Computed values

r2SCAN+D3 run on manganous iodide in No. 164 (remark: D3 may have made this false) finished: volume = 33.5 Å^3/atom
HSEsol run on YAB (yttrium aluminium borate) in No. 155 finished: volume = 8.8 Å^3/atom [expt.: volume 9.03 Å³/atom (diffraction)]
RPBE run on Ti5Ge3 in P63/mcm finished: volume = 16.6 Å^3/atom [expt.: volume 16.06 Å³/atom (diffraction)]
PBE0 run on marcasite-type iron diselenide in No. 58 finished: volume = 16.6 Å^3/atom [expt.: volume 16.58 Å³/atom (diffraction)]
r2SCAN+D4 run on eta-Ni2OTi4 finished: volume = 12.7 Å^3/atom [expt.: volume 12.98 Å³/atom (diffraction)]
vdW-DF3-opt2 run on zircon-type yttrium orthoarsenate in No. 141 finished: volume = 13.2 Å^3/atom [expt.: volume 12.40 Å³/atom (diffraction)]
PBE0 run on layered perovskite neodymium dititanate finished: volume = 12.3 Å^3/atom [expt.: volume 12.25 Å³/atom (diffraction)]
PBE run on RbSb in No. 19 finished: volume = 44.9 Å^3/atom [expt.: volume 42.17 Å³/atom (diffraction)]